## RhMnNi2Se8 [C2/m]
rVV10 results
remark: not the ground state
atomic volume: 20 Å3/atom

## CdNaF3 [No. 161], +2% uniaxial strain parallel to [11-20]
HSE06 results
atomic volume: 15 Å3/atom

## NiCo8Ru2 [No. 12]
PET-OMat-S (machine-learned potential) results
atomic volume: 11 Å3/atom

## CoNi [No. 221]
SCAN+rVV10 results
atomic volume: 11 Å3/atom

## IrNb4Ti5 [No. 123]
r²SCAN results
atomic volume: 17 Å3/atom

## AuAg3O6 [No. 1]
r²SCAN results
atomic volume: 13 Å3/atom

## ScOBr [C2/m]
rVV10 results
atomic volume: 20 Å3/atom
measured: ScOBr (Pmmn): volume = 20.36 Å³/atom (293 K, diffraction)

## Bi2In2Au5Co [No. 156]
PBEsol results
atomic volume: 21 Å3/atom

## TiPbH4 [No. 166]
MACE-MPA-0 (machine-learned potential) results
atomic volume: 11 Å3/atom

## Ni5In3 [Cmmm], -1.6% biaxial strain in the (010) plane
HSE06 results
atomic volume: 14 Å3/atom

## Sn2Ru2Sr [No. 139]
MACE-MPA-0 (machine-learned potential) results
atomic volume: 23 Å3/atom

## Sn3AgNi4Ca2 [No. 115]
HSE06 results
atomic volume: 19 Å3/atom